Crystal; Space group; Case; Functional; Remark; Result; experiment
SrSnSe2; Cm; -; LAK; -; volume 32 Å³/atom; -
MoVSi; P4/nmm; -; HSE12; -; theoretical E_gap 0.0 eV; -
Y2VFeO2Se4; C2/m; -; AM05+U; -; "density of states within about 0.4 eV of the Fermi energy 0.157 states/eV per atom; spin polarization around the Fermi energy 71.98 %; highest spin moment of any atom 3.056 μ_B"; -
NaLaHf2O6; R3; -; r²SCAN; -; "wavenumber of the lowest-lying optical phonon at the Brillouin zone centre (negative if imaginary) 63.63 cm^-1; average ε∞ 4.237; n∞ (orientational average) 2.058; refractive index difference ne − no -0.044"; -
K2CaCl4; C2/m; -; GGA-PBEsol; -; ε(0) 7; -
Al3GaC2O2; Fmm2; +1.6% uniaxial strain along [010]; AM05; doubtful; "average ε∞ 5.815; n∞ (orientational average) 2.411"; -
Li2TiF6; P-31m; -; SCAN; -; volume 10 Å³/atom; Li2TiF6 (P42/mnm): volume = 10.64 Å³/atom (diffraction)
MgPt2Ga; I4/mmm; -; GGA-PBEsol; -; "elastic tensor component C13 135.0 GPa; elastic tensor component C33 230.1 GPa; elastic tensor component C44 76.78 GPa; ħω_p (directional average) 6.844 eV; ab-plane unscreened plasma frequency 5.266 eV; intraband plasma energy for polarisation parallel to the c axis 9.224 eV"; -
Ag2NaTa3O9; P-3m1; -; MACE-MPA-0+D3(BJ) (machine-learned potential); -; "Voigt–Reuss–Hill shear modulus 92.73 GPa; isotropic Young's modulus in the Voigt–Reuss–Hill (VRH) scheme 240.8 GPa; elastic tensor component C11 314.9 GPa; elastic tensor component C12 129.2 GPa; elastic tensor component C13 154.0 GPa; elastic tensor component C33 286.4 GPa"; -
YSc3C2Se2; P3m1; -; GGA-PBEsol; -; bulk modulus B 118 GPa; -
MnPt; Pmma; -; optPBE-vdW; -; net magnetization 0.0 Bohr magnetons per atom; -
Sc2Bi3Sb3S12; R3; -; GW (G0W0@HSE06); -; theoretical E_gap 2.9 eV; -
Zr4RuCu; P4/mmm; -; HSE06; -; density of states within about 0.2 eV of the Fermi energy 0.564 states/eV per atom; -
Nd6IrO12; R-3; -; SevenNet-0 (machine-learned potential); without LO-TO splitting; highest Γ-point phonon frequency 610 cm^-1; -
Hf3SnSe5Te3; P3m1; -; HISS+SOC; -; density of states within about 0.4 eV of the Fermi energy 0.123 states/eV per atom; -
Sn2Sb2Te3Se2; Cm; -; r²SCAN; -; "mean separation ⟨d⟩ between selenium and its 4 closest neighbors 2.951 Å; mean separation ⟨d⟩ between tellurium and its 4 closest neighbors 3.073 Å"; -